First-principles data

Crystal & Space group & Case & Method & Remark & Result & lab value \\
\hline
Gd6CmO12 & R-3 & - & r²SCAN & - & K_0 141 GPa & - \\
La5AgS8 & I-4 & - & r2SCAN+rVV10 & - & crystallographic density D_x 5.36 g/cc; formation energy ΔE_cp relative to the most competing phases 21 meV/atom; cohesive energy of the solid 5.76 eV atom⁻¹ & - \\
SnSbTe3 & P21/m & - & r2SCAN+rVV10 & - & net spin moment 0.0 μ_B/atom & - \\
Mn3Ga4(11-2) slab & C2/m & - & r²SCAN & - & surface formation energy 1.0 J m-2 & - \\
Fe2P-type dimanganese phosphide(30-32) slab & P-62m & - & r²SCAN & - & surface formation energy 1.5 J m-2 & - \\
RaAl3 & Cmcm & spin-unpolarized & r²SCAN & - & crystallographic density D_x 4.59 g/cc; cohesive energy of the solid 3.21 eV atom⁻¹; D(E_F) 0.373 per eV per atom & - \\
tetragonal STO & I4/mcm & - & HSE & - & theoretical electronic band gap 3.4 eV & band gap 3.22 eV (perovskite, single crystal, 8 K, photoluminescence) \\
Hf3Nb2Sb3 & P4/nmm & - & r²SCAN & - & net spin moment 0.0 μ_B/atom & - \\
Sr10Co4N9 & P4/n & - & HSE & - & theoretical direct gap E_g^dir 1.01 eV & - \\
VCoSn4 & P4/nbm & - & r²SCAN & - & shear modulus of elasticity 54 GPa; E 135 GPa & - \\
PbHfO3 (lead hafnate) & R-3 & (0001)-oriented surface & r²SCAN & - & semilocal IP 5.29 eV; semilocal electron affinity χ = E_vac − E_C 1.79 eV & - \\
Ni5FeO6 & C2/m & - & r2SCAN+U & - & formation enthalpy -1.3 eV atom⁻¹ & - \\
DyRu2Ge2 & I4/mmm & - & r²SCAN & 4f moments left out & net spin moment 0.0 μ_B/atom & - \\
TlI-type thallium(I) bromide & - & - & r2SCAN+rVV10 & - & formation enthalpy -0.9 eV atom⁻¹ & TlBr (Pm-3m): formation enthalpy -173.2 kJ/mol (298.15 K) \\
Ti2Ge2N & P63mc & - & r²SCAN & - & crystallographic density D_x 6.11 g/cc; cohesive energy of the solid 5.20 eV atom⁻¹; D(E_F) 0.527 per eV per atom & - \\
Ba24Rh(BO3)8P7(10-12) slab & P-3m1 & - & r²SCAN & - & surface formation energy 0.8 J m-2 & - \\